Computed values

At the PBEsol level, Zn₂CdCaS₄ (Amm2) (-0.75% [100] uniaxial strain) shows an E(ε) − E(0) of 0.249 meV per atom and a longitudinal stress in uniaxial tension (+) or compression (−) of -0.464 GPa. According to r2SCAN+SOC, Sn₄Se₃Te (Cmmm) has a volume of 28 Å³/atom. At the DSH level, Tl₂YLaS₄ (P2/m) (biaxial ε_∥ = +2.4%, (001) plane) shows a calculated direct band gap of 2.950 eV. According to r2SCAN+rVV10, FeCoScGe₂ (I4̄m2) (biaxial ε_∥ = -2.25%, (001) plane) has a volume of 14 Å³/atom. Experiment gives unstrained WO3 (P21/c) a volume of 13.22 Å³/atom (diffraction). According to HSE06, β-tungstia (Pbcn) (+0.5% [100] uniaxial strain) has a volume of 14 Å³/atom. At the r2SCAN level, Ga₃ZnCa (I4̄m2) shows a room-temperature resistivity of 13 uOhm cm. At the HSE06+BSE level, RbClF (I4/mmm) shows a lowest direct exciton binding energy of 3.410 eV and a first bright exciton energy E_X of 3.682 eV. According to optB86b-vdW, SrBaF₂ (R3̄m) (biaxial ε_∥ = +1.5%, (0001) plane) has a volume of 29 Å³/atom. When MgSiO3 (R-3) is measured, the highest zone-centre phonon is 802 cm⁻¹ (powder, 293 K, Raman spectroscopy). According to PET-OMAD-S+D3(BJ) (machine-learned potential), magnesium metasilicate (C2/m) (remark: without LO-TO splitting) has a top zone-centre optical mode of 1037 cm⁻¹. According to rMS-RPBEl, ScIr2Pb (Fm-3m) has a ΔH_f of -0.2 eV atom⁻¹. At the r2SCAN level, CoMo3 (Immm) (+0.5% uniaxial strain along [001]) shows a net magnetic moment μ of 0.5 μB/atom. According to LAK, Zr2Pd3Ag (P4mm) has a DOS within ~0.2 eV of E_F of 0.355 states/eV per atom. According to PET-OMat-S (machine-learned potential), Ga₂Ag₂ScZr (C2/m) has a volume of 19 Å³/atom. At the HSE06 level, W₂BaK₂O₈ (R3̄m) shows a calculated E_g of 6.4 eV. According to r2SCAN+rVV10, MnFeNi4Cu2N2 (I4/mmm) (remark: not the ground state) has a DOS within ~0.4 eV of E_F of 0.647 states/eV per atom, an electron spin polarization in an energy window around E_F of -31.38 %, a largest local magnetic moment (spin contribution) of 3.270 μB and an E_mix (ref. MnNi₂CuN and FeNi₂CuN, both P4/mmm) of -2.262 meV per atom. According to SOGGA, WTiP₂ (P3̄m1) has a volume of 14 Å³/atom.